Calculated properties

MS2 run on Hf3Pt2NiAl3 (space group P-62m), +0.8% uniaxial strain along [0001] finished: calculated electronic band gap = 0.0 eV
PET-OMat-S (machine-learned potential) run on RuCo2Ni (space group Cm), +2.25% shear strain between [100] and [010] finished: E_strained − E_unstrained = 1.505 meV/atom, shear stress τ = 1.807 GPa
DD-r2SCANH run on YTaO4 (space group Cmc21) finished: calculated E_g^dir = 5.996 eV; vs expt.: YTaO4 (C2/c): optical gap = 5.0 eV (single crystal, absorption edge from Tauc plots of polarized transmittance)
GLLB-SC run on CaO2 (space group I4/mmm) finished: calculated electronic band gap = 5.7 eV